r2SCAN+D4 with the gap of HSE06, with independent particles run on trigonal V2Te3I4 in P-3m1 finished: film's extinction coefficient k at 193 nm = 1.06, film's refractive index n at 193 nm = 1.67
Meep, on r2SCAN run on trigonal La9BiP6S2 in P-3m1 finished: contrast of the mask's dense lines = 96.5 %, mask's difference in best focus between two pitches = 5.9 nm
hybrid DFT (HSE06) run on cubic barium vanadium selenide (Ba3V2Se8) in I-43d finished: calculated least direct gap = 2.06 eV
DFT (r2SCAN) run on tetragonal Pd-Ag-Zn compound Pd2Ag11Zn7 in P4/mmm finished: resistivity at 300 K = 8 μΩ cm
r2SCAN+rVV10 run on zinc-blende technetium mononitride finished: density = 7.92 g/cm³, energy above competing phases = 165 meV/atom, cohesive energy = 5.75 eV/atom, states at Fermi level = 0.43 per eV per atom
DFT (r2SCAN) run on monoclinic hexaindium heptasulfide in P2_1/m finished: shear modulus = 22 GPa, Young's modulus = 57 GPa
DFT (r2SCAN) run on hexagonal thallium scandium selenide (TlScSe2) in P6_3/mmc finished: energy of formation = -1.5 eV per atom
DFT (PBEsol) run on Ba3Pd2S in Cmmm finished: volume = 31 Å³ per atom
Boltzmann equation in the hybrid HSE06 run on trigonal cobalt aluminum oxide (Co4Al2O9) in P-3c1, temperature: 300 finished: mean lattice thermal conductivity at 300 K by the Boltzmann equation in HSE06 = 55.84 W/(m K), lattice thermal conductivity in HSE06 at 300 K in the worst direction = 54.8 W/(m K), ratio of the best direction's lattice thermal conductivity to the worst's at 300 K by the Boltzmann equation in HSE06 = 1.05, mean width of the phonons, as a share of their frequency, at 300 K by the Boltzmann equation in HSE06 = 0.36 %, share of the lattice thermal conductivity that is tunnelling between modes at 300 K by the Boltzmann equation in HSE06 = 0.80 %
r2SCANh run on ZnWO4 in P2/c finished: calculated least direct gap = 4.24 eV, calculated band gap with spin-orbit coupling = 4.19 eV, density = 7.96 g/cm³, energy above competing phases = -56 meV/atom [observed: density 7.872 g/cm³ (sanmartinite, X-ray density)]
hybrid DFT (HSE06) run on orthorhombic cesium mercury phosphide (CsHgP) in Cmcm finished: calculated band gap = 1.0 eV
DFT (r2SCAN) run on orthorhombic strontium platinum oxide (SrPtO3) in Cmcm, temperature: 300 finished: lattice thermal conductivity along c at 300 K by the Boltzmann equation in r2SCAN = 22.50 W/(m K)
hybrid DFT (HSE06) run on InS in P63/mmc finished: calculated band gap = 1.8 eV [observed: InS (orthorhombic, Pnnm): band gap 1.9 eV]
DFT (r2SCAN) run on orthorhombic SnGe3B12(010) surface in Imm2 finished: surface energy = 1.6 J/m²
r2SCAN+U run on beta-NiB4O7(110) surface finished: ionization potential = 7.4 eV
hybrid DFT (HSE06) run on rhombohedral Li2Ge2(AsO6)(AsO4) in R3 finished: calculated least direct gap = 4.25 eV
optB86b-vdW run on hexagonal Tl-In compound Tl2In in P6_3/mmc finished: calculated band gap = 0.0 eV
DFT (r2SCAN) run on monoclinic La2Be2SiO7 in P2_1 finished: lattice thermal conductivity along a at 300 K by the Boltzmann equation in r2SCAN = 3.51 W/(m K), lattice thermal conductivity along b at 300 K by the Boltzmann equation in r2SCAN = 4.23 W/(m K), lattice thermal conductivity along c at 300 K by the Boltzmann equation in r2SCAN = 3.93 W/(m K), free path beyond which half of the heat is carried at 300 K by the Boltzmann equation in r2SCAN = 58.7 nm, mean lattice thermal conductivity with one isotope of each element at 300 K by the Boltzmann equation in r2SCAN = 3.90 W/(m K), share of the heat-carrying phonons' scattering that is by four-phonon collisions at 300 K by the Boltzmann equation in r2SCAN = 5.5 %
DFT (r2SCAN) run on rhombohedral magnesium nitride (Mg10N) in R-3m finished: density = 1.89 g/cm³, energy above competing phases = 29 meV/atom, cohesive energy = 2.17 eV/atom, states at Fermi level = 0.29 per eV per atom
r2SCAN+rVV10 run on trigonal Sm-Bi compound SmBi8(01-12) surface in P-3m1 finished: surface energy = 0.4 J/m²
r2SCAN+rVV10 run on RbAlTe2 in I4/mcm, (110) surface (remark: may be polar) finished: surface energy = 0.9 J/m²
a model fitted to full electron-phonon transport (PBEsol, on bands fitted to HSE06's) run on rhombohedral thallium yttrium sulfide (TlYS2) in R-3m, carriers: holes finished: best power factor with holes, as a mean over directions, by a model fitted to full matrix elements = 2.8 μW/(cm K²)
DFT (r2SCAN) run on hexagonal vanadium monosulfide in P6_3/mmc finished: volume = 16 Å³ per atom [observed: volume 14.21 Å³/atom (diffraction)]
r2SCAN+rVV10 run on orthorhombic HgCd2SeS2(100) surface in Cmc2_1 finished: surface energy = 0.4 J/m²